Simulation summary

- Pb15TiO17 (space group I4mm): r2SCAN meta-GGA formation energy per atom -1.44 eV per atom
- Li8SrAl4 (space group I4/mmm): r2SCAN meta-GGA formation energy per atom -0.14 eV per atom
- BaSbO2Cl (space group Cmcm): r2SCAN meta-GGA formation energy per atom -2.33 eV per atom
- Cs2GeI2Cl4 (space group I4/mmm): r2SCAN meta-GGA formation energy per atom -1.40 eV per atom
- Th5As4Te (space group C2/m): r2SCAN+rVV10 formation energy per atom -1.53 eV per atom
- Cu2NiSnO4 (space group P2/m): r2SCAN meta-GGA formation energy per atom -1.16 eV per atom
- La3Ga3Al2SnO14 (space group P321): r2SCANh formation energy per atom -2.94 eV per atom
- W2Fe21C6 (space group Fm-3m): r2SCAN meta-GGA formation energy per atom 0.14 eV per atom
- Tl4As2O7 (space group C2/c): r2SCAN+rVV10 formation energy per atom -1.23 eV per atom
- Cu2Cd3(PO4)4 (space group P1): r2SCAN+U formation energy per atom -1.87 eV per atom
- Cd2GeSiAs4 (space group I-4): r2SCAN+rVV10 formation energy per atom -0.16 eV per atom
- Ti3TaC4 (space group Pm-3m): r2SCAN meta-GGA formation energy per atom -0.96 eV per atom
- Nb3MoS8 (space group Pm): optB86b-vdW formation energy per atom -1.08 eV per atom
- KCuO (space group I4/mmm): r2SCAN+U+rVV10 formation energy per atom -1.14 eV per atom
- Cu3Si (space group P63/mmc): r2SCAN meta-GGA formation energy per atom -0.05 eV per atom; vs observed: Cu3Si (phase not stated): formation enthalpy = -13.6 kJ/mol
- Mn12Ru17 (space group I-43m): r2SCAN meta-GGA formation energy per atom 0.05 eV per atom
- Tm4NiTl (space group F-43m): r2SCAN meta-GGA formation energy per atom -0.37 eV per atom
- NaCu(SO4)F (space group C2/c): r2SCAN+U+rVV10 formation energy per atom -1.77 eV per atom
- 1T-ZrTe2: r2SCAN+rVV10 formation energy per atom -1.06 eV per atom; vs observed: formation enthalpy = -294.1 kJ/mol (powder, 298.15 K, fluorine combustion calorimetry)
- Y3IrO (space group Cmcm): r2SCAN meta-GGA formation energy per atom -1.68 eV per atom
- CeThN2 (space group R-3m): r2SCAN meta-GGA formation energy per atom -1.73 eV per atom
- LiSr3Tl (space group Cmcm): DFT (PBEsol) formation energy per atom -0.21 eV per atom
- LiTiGa6 (space group P4/mmm): r2SCAN meta-GGA formation energy per atom -0.23 eV per atom
- Rh4Zn3Sb (space group Im-3m): r2SCAN meta-GGA formation energy per atom -0.50 eV per atom